DFT results

With DFT-PBE, we obtain for strontium carbide-I (ε_[110] = -2%, uniaxial) a calculated direct gap E_g,dir of 2.369 eV.

Calculations on cubic HfTa3C4 in Pm-3m, cubic with DFT-PBEsol yield a density of 14.24 g/cm³, a nearest-neighbor distance averaged over all atoms of 2.238 angstrom, a length of lattice vector a of 4.477 angstrom, a mean Ta–neighbor distance (6 nearest neighbors) of 2.238 angstrom and a mean Hf–neighbor distance (6 nearest neighbors) of 2.238 angstrom.

With DFT-r2SCAN, we obtain for rock-salt zirconium nitride (-2% (001) biaxial strain) a volume of 12 Å3/atom. As measured, unstrained ZrN (Fm-3m) has a volume of 11.99 Å³/atom (diffraction).

Calculations on tetragonal CaNi2Ge2 in I4/mmm, tetragonal with PW91 yield a DOS within ~0.2 eV of E_F of 0.612 states/eV per atom.

Calculations on Nowotny–Juza LiCdAs with PBEsol+D3 (remark: doubtful: the gap is so narrow that the bands may be crossed or inverted) yield a calculated band gap E_g of 0.1 eV.

Calculations on rutile iridium oxide (+2.4% (001) biaxial strain) with DFT-r2SCAN yield a volume of 11 Å3/atom. When unstrained IrO2 (P42/mnm) is measured, the volume is 10.68 Å³/atom (diffraction).

Calculations on rock-salt RbI in Fm-3m with DFT-PBEsol yield a ν_H of 0.295, a polycrystalline longitudinal sound velocity of 2.235 km/s, a transverse wave speed c_T in a polycrystalline solid of 1.206 km/s and a Debye temperature derived from elastic moduli of 109.8 K. Experimentally, it has a Poisson's ratio of 0.298 (rock salt, 300 K, Hill average of measured single-crystal constants, ultrasonic pulse), a longitudinal speed of sound of 2.231 km/s (NaCl structure, polycrystal, derived from elastic constants and density, VRH average), a transverse speed of sound of 1.16 km/s (B1, polycrystal) and a Debye temperature of 115 K (measured at about half the Debye temperature).

With DFT-PBEsol, we obtain for tetragonal NbSiAs in P4/nmm, tetragonal a DOS within ~0.2 eV of E_F of 0.226 states/eV per atom, an intraband plasma frequency ω_p (isotropic average) of 2.051 eV, an ω_p (basal plane) of 2.126 eV, a Drude ħω_p (c-axis component) of 1.892 eV, a direction-averaged ρλ of 48.79 10⁻¹⁶ Ω m² and a product of resistivity and electron mean free path in the ab plane of 44.36 10⁻¹⁶ Ω m².

Calculations on B2 ScRu with DFT-PBE (remark: without LO-TO splitting) yield a highest phonon wavenumber at q = 0 (without LO–TO splitting) of 209 cm⁻¹.

With DFT-HSE06, we obtain for tetragonal ordered Sc0.5Al0.5N in P-4m2, tetragonal a calculated direct gap E_g,dir of 4.254 eV.

Calculations on rhombohedral BeZnSe2 in R3m, rhombohedral with PBE0@PBE yield a calculated direct gap E_g,dir of 4.129 eV.

With DFT-r2SCAN, we obtain for rock-salt niobium carbide (-1.6% (001) biaxial strain) a product of resistivity and electron mean free path in the ab plane of 7.016 10⁻¹⁶ Ω m², a ρλ figure of merit for c-axis transport of 7.155 10⁻¹⁶ Ω m², a strain energy of 13.50 meV atom⁻¹ and an average in-plane normal stress (+ tensile, − compressive) of -12.71 GPa.